K2SiF6 (Fm-3m): theory against experiment

Density
- calculated, DFT (LDA): 3.1 g/cm³
- calculated, r2SCAN+rVV10: 2.94 g/cm³
- expt.: 2.665 g/cm³ (hieratite)
- expt.: 2.719 g/cm³ (hieratite, from X-ray cell)

Lattice constant a
- calculated, DFT (LDA): 7.786 Å
- expt.: 8.046 Å (diffraction)
- expt.: 8.134 Å (298 K, diffraction)
- expt.: 8.142 Å (diffraction)
- expt.: 8.17 Å (K2PtCl6 type)

Highest zone-center phonon (calculated without LO-TO splitting)
- calculated, DFT (LDA): 747.4 cm⁻¹
- expt.: 722 cm⁻¹ (cubic, powder, infrared and INS)
- expt.: 740 cm⁻¹ (powder, infrared absorption in Nujol mull)